GaB3N2P2, free-standing 2D crystal, uniaxial strain εyy = -1%, y in-plane and ⊥ shortest lattice vector by LAK (remark: doubtful) => conduction band minimum below the vacuum level 3.4 eV
orthorhombic GdCoGa2 [Cmmm, #65] by optPBE-vdW => magnetic moment per atom 1.8 μB/atom
Zn3Hg5Se4Te4 [P3m1], Cm order with 50% unlike pairs by Stillinger-Weber (force field) => wavenumber of the lowest-lying optical phonon at the Brillouin zone centre (negative if imaginary) 47.32 1/cm
tetragonal RbMg4Bi3 [P4/mmm, #123] by HSE06 => volumetric mass density 5.103 g cm⁻³, average nearest-neighbor distance 3.062 Å, unit-cell edge length a 4.795 Å, cell length c 11.46 Å, average distance from the Bi site to its first coordination shell 2.972 Å
orthorhombic HfCuGa2 [Cmcm, #63] by r²SCAN => mean atomic volume 16 Å^3/atom
monoclinic ZrMoWO8 [Cm, #8], -0.75% uniaxial deformation along [010] by PBEsol => elastic strain energy 0.189 meV atom⁻¹, applied uniaxial stress (σ > 0 for tension) -0.651 GPa
Ti2Si2WC5 [P3m1] by LDA (remark: doubtful: it includes the strain energy of another functional's geometry) => E_f 0.1 eV per atom
tetragonal Hf2Ir2Co2ZnIn [P-4m2, #115] by BLYP => magnetic moment per atom 0.1 μB/atom
A15 V3Pd, [110]–[001] shear strain: +3.6% by MACE-MPA-0 (machine-learned potential) => elastic strain energy 3.214 meV atom⁻¹, σ_shear 2.074 GPa
cubic UCr2 [Fd-3m, #227] by r²SCAN => E_f 0.5 eV per atom
hexagonal UPtSn [P-62m, #189], +1.5% uniaxial deformation along [1-100] by mBEEF => density of electronic states g(E) within roughly 0.2 eV on either side of the Fermi level 0.793 states/eV per atom, spin polarization near the Fermi level 60.77 %, largest atomic spin magnetic moment 2.648 μ_B
Y2CoPt [P4/mmm], on the lattice of Y2CoNi by SevenNet-l3i5 (machine-learned potential) => C44 10.21 GPa, νH 0.418, polycrystalline P-wave velocity 3.888 km/s, transverse acoustic velocity vT in polycrystalline form 1.455 km/s, Debye characteristic temperature from elastic data 183.5 K
TiVGe2 [Pmm2] by PBEsol (remark: without LO-TO splitting) => ω_max(Γ) 347 1/cm
tetragonal Os4FeGa5 [P4/mmm, #123] by MGGAC => density of electronic states g(E) within roughly 0.2 eV on either side of the Fermi level 0.639 states/eV per atom, spin polarization near the Fermi level -18.86 %, largest atomic spin magnetic moment 2.437 μ_B
tetragonal TiAg3 [I4/mmm, #139] by HSE06 => magnetic moment per atom 0.3 μB/atom
IrF4 [Fdd2] by r²SCAN => unit-cell edge length a 9.245 Å, b 9.733 Å, cell length c 5.668 Å, volumetric mass density 6.986 g cm⁻³, average nearest-neighbor distance 1.927 Å, shortest Ir–neighbor distance in the first coordination shell 1.873 Å [experiment: a = 9.25 Å (296 K, X-ray powder diffraction, on the paper's own axes)]
Cu2Sb-type MnAlGe [P4/nmm], -0.75% biaxial strain in the (001) plane by HSE06 => density of electronic states g(E) within roughly 0.2 eV on either side of the Fermi level 0.329 states/eV per atom, spin polarization near the Fermi level -26.36 %, largest atomic spin magnetic moment 3.309 μ_B [experiment: unstrained MnAlGe (Cu2Sb type, P4/nmm): ordered moment 1.7 μB (for Mn, M(I) site)]
monoclinic Pd3TaTeSe7 [Pm, #6] by rVV10 => volumetric mass density 7.146 g cm⁻³, average nearest-neighbor distance 2.568 Å, unit-cell edge length a 5.627 Å, b 3.735 Å, cell length c 13.07 Å, β (conventional cell) 93.02 degrees
trigonal BaFeGeO6 [P312, #149], at the lattice parameters of BaRuGeO6 by rSCAN => density of electronic states g(E) within roughly 0.2 eV on either side of the Fermi level 0.700 states/eV per atom, spin polarization near the Fermi level 83.49 %, largest atomic spin magnetic moment 2.513 μ_B
hexagonal TiNi3Ge2 [P6_3/mmc, #194], -2.4% strain along the [0001] axis, no transverse cell relaxation by LDA => density of electronic states g(E) within roughly 0.4 eV on either side of the Fermi level 0.686 states/eV per atom
monoclinic HfGeO4 [Cm, #8] by LDA+U => electron effective mass m* 0.51 m_e
orthorhombic Hf5Ga6 [Cmmm, #65] by PBEsol => mean atomic volume 18 Å^3/atom
tetragonal VIrGe [P-42m, #111], at the lattice parameters of TaIrGe by HSE06 => theoretical VBM–CBM gap 0.7 eV
tetragonal FePd8 [I4/mmm, #139], AFM, alternating (110) planes by r²SCAN => density of electronic states g(E) within roughly 0.4 eV on either side of the Fermi level 1.019 states/eV per atom, largest atomic spin magnetic moment 3.576 μ_B, ΔE relative to the FM-initialized calculation 119.7 meV per Fe atom